Calculations on AlVRe2 [F-43m] with DFT (LDA) yield a volume of 13.8 Å³ per atom.

Calculations on Sb4SeS3I4 [Pm, #6] with PBE+D3(BJ) yield a volume of 29.3 Å³ per atom.

With DFT-PBE, we obtain for ordered Ga0.8Al0.2P [Imm2, #44] a volume of 20.9 Å³ per atom.

With DFT-PBEsol, we obtain for ScAl2In3N6 [C2/m, #12] a volume of 10.9 Å³ per atom.

With CHGNet 0.3.0 (machine-learned potential), we obtain for marcasite-type ruthenium diphosphide [Pnnm, #58] a volume of 15.0 Å³ per atom. As measured, RuP2 (Pnnm) has a volume of 14.42 Å³/atom (diffraction).

With SevenNet-0 (machine-learned potential), we obtain for ordered Zn0.5Cd0.5Al2O4 [Amm2, #38] a volume of 9.4 Å³ per atom.

With DFT-PBEsol, we obtain for ordered NiGe0.5Si0.5 [Pmc21, #26] a volume of 12.5 Å³ per atom.

With DFT-PBEsol, we obtain for ordered GaP0.4As0.6 [Imm2, #44] a volume of 21.6 Å³ per atom.

With PET-OMat-S (machine-learned potential), we obtain for LaFeSi [P4/nmm, #129] a volume of 20.2 Å³ per atom.

Calculations on CsYCdTe3 [Cmcm, #63] with DFT-PBE yield a volume of 39.1 Å³ per atom.

Calculations on germanium [P43212, #96] with Tersoff (force field) yield a volume of 21.8 Å³ per atom. Experimentally, it has a volume of 20.45 Å³/atom (diffraction).

Calculations on zirconium sulfocarbide MAX phase [P63/mmc, #194] with SevenNet-l3i5 (machine-learned potential) yield a volume of 15.6 Å³ per atom. Experiment gives it a volume of 15.12 Å³/atom (diffraction).

With MEAM (force field), we obtain for FePd [P-6m2] a volume of 13.7 Å³ per atom.

Calculations on SnSi3Ge4 [Fmm2] with GFN1-xTB (tight binding) yield a volume of 24.2 Å³ per atom.

With PET-OMat-S (machine-learned potential), we obtain for MoRu3Si4 [P-6m2] a volume of 13.8 Å³ per atom.

With rev-vdW-DF2, we obtain for Sc2Ge2S5 [P-3m1] a volume of 20.7 Å³ per atom.